Computed values

Q: What does r2SCAN give for BaPd₂H₄ (#139)?
A: The formation energy is -0.34 eV/atom.

Task: estimate the HSE06 result for Li4WO5 (I4/m).
Answer: magnetic moment 0.00 μB/atom

Q: What does r2SCAN give for SrMg₄Se₅ (#44)?
A: The volume is 28.0 Å³/atom.

Task: estimate the r2SCAN result for 2H-NaTaS₂ (remark: without LO-TO splitting).
Answer: highest zone-center phonon 395 cm-1

Task: estimate the r2SCAN result for BaAu₂H₄ (#164).
Answer: formation energy -0.34 eV/atom

Task: estimate the r2SCAN+rVV10 result for PbCN₂ (#62).
Answer: electron effective mass 0.51 m_e

Task: estimate the r2SCAN+rVV10 result for Li₆HgBi (#123).
Answer: width of the hyperbolic range of photon energy 0.00 eV, chroma C* 18, lightness L* 62, redness a* -7, yellowness b* -17 and least plasma energy over polarisations 4.55 eV

Task: estimate the r2SCAN result for Zr₂Nb₂MoAl (#40).
Answer: logarithmic mean energy of the phonons that couple in r2SCAN 14.4 meV, London penetration depth without defects in r2SCAN 83 nm, coherence length without defects in r2SCAN 16 nm, spread of the superconducting gap over the Fermi surface in r2SCAN 50 % and product of λ and the phonons' mean square energy in r2SCAN 287 meV²

Q: What does r2SCAN+rVV10 give for Zn2(TeO3)Cl2 (Pccn)?
A: The formation energy is -1.41 eV/atom.

Task: estimate the r2SCAN+rVV10 result for RhAu3Sn4 (P2/m).
Answer: mean absorption of a small sphere in water from 700 to 1350 nm 4.1 μm² per μm³ and mean absorption of a small sphere in water from 400 to 700 nm 14.4 μm² per μm³

Task: estimate the LDA result for TcRu₂RhB₆ (#187).
Answer: depth of absorption at 30.4 nm by TDDFT 20.6 nm, depth of absorption at 58.4 nm by TDDFT 5.3 nm, reflectance at 30.4 nm by TDDFT 1.07 % and reflectance at 58.4 nm by TDDFT 35.9 %

Task: estimate the r2SCAN result for H-LaBO3 (P21/m) (temperature: 300).
Answer: share of the heat-carrying phonons' scattering that is by four-phonon collisions at 300 K by the Boltzmann equation in r2SCAN 19 %

Task: estimate the r2SCAN result for CaY2SbPo2 (P-3m1).
Answer: resistivity at 300 K 32.4 μΩ cm

Task: estimate the r2SCAN result for MgZnSi₂O₆ (#148).
Answer: electronic permittivity 2.38

Q: What does r2SCAN give for thortveitite-type Mg₂As₂O₇?
A: The calculated Kane energy of the transition across the least direct gap is 2.07 eV.

In the lab, LiIrIn2 (Fm-3m) shows a volume of 16.88 Å³/atom (diffraction).
Task: estimate the r2SCAN result for LiIrIn₂ (#225).
Answer: volume 17.0 Å³/atom

Q: What does HSE06 give for KHf₂SbO₆ (#160)?
A: The calculated band gap is 5.13 eV.

Task: estimate the r2SCAN+rVV10 result for ZrCl (#164) (remark: the magnetic order is undecided).
Answer: magnetic moment 0.07 μB/atom

In experiments on RbHgF3 (Pm-3m), the volume is 17.86 Å³/atom (diffraction).
Q: What does r2SCAN give for RbHgF₃ (#11)?
A: The volume is 25.1 Å³/atom.

Task: estimate the a calculation of effective masses (r2SCAN on HSE06's structure, without spin-orbit coupling) result for Al₄P₂S₃ (#36) (remark: or more).
Answer: hole mass in the heaviest direction 50 mₑ

Task: estimate the r2SCAN result for SrC₄O₄ (#83).
Answer: electronic permittivity by r2SCAN 3.00

Q: What does HSE06 give for Li3AuTe2 (Ibam)?
A: The calculated least direct gap is 2.80 eV, the density is 5.34 g/cm³ and the energy above competing phases is 23 meV/atom.

Q: What does PBEsol give for LaMg₂Ga₂ (#139)?
A: The volume is 22.3 Å³/atom.

Q: What does phonons alone in PBEsol, at 300 K give for Ta₅Mo₂Re (#99)?
A: The mean free path of electrons at 300 K is 11.9 nm.

Task: estimate the r2SCAN+rVV10 result for MgPo (#216) (temperature: 300).
Answer: lattice thermal conductivity in its best direction at 300 K by the Boltzmann equation in r2SCAN 8.35 W/(m K), lattice thermal conductivity in its worst direction at 300 K by the Boltzmann equation in r2SCAN 8.35 W/(m K), ratio of the best direction's lattice thermal conductivity to the worst's at 300 K by the Boltzmann equation in r2SCAN 1.00, mean lattice thermal conductivity with one isotope of each element at 300 K by the Boltzmann equation in r2SCAN 8.36 W/(m K), mean width of the phonons, as a share of their frequency, at 300 K by the Boltzmann equation in r2SCAN 2.1 % and free path beyond which half of the heat is carried at 300 K by the Boltzmann equation in r2SCAN 337.8 nm

Q: What does r2SCAN give for ThCr2Si2-type LaIr₂Si₂?
A: The density is 10.88 g/cm³ and the states at Fermi level is 0.31 per eV per atom.

Task: estimate the r2SCAN+rVV10 result for LaSe₂ (#14).
Answer: magnetic moment 0.00 μB/atom

Task: estimate the r2SCAN+rVV10 result for SnI₃F (#160).
Answer: calculated least direct gap 1.79 eV

Task: estimate the r2SCAN result for Sc₃Ru₃GeAs₂ (#189).
Answer: magnetic moment 0.00 μB/atom

Task: estimate the r2SCAN+rVV10 result for Si2P4O3F2 (P21).
Answer: formation energy -1.99 eV/atom

Task: estimate the HSE06 result for PbBiO2I (Cmcm).
Answer: magnetic moment 0.00 μB/atom

Task: estimate the r2SCAN result for AcPdAu (P63/mmc).
Answer: magnetic moment 0.00 μB/atom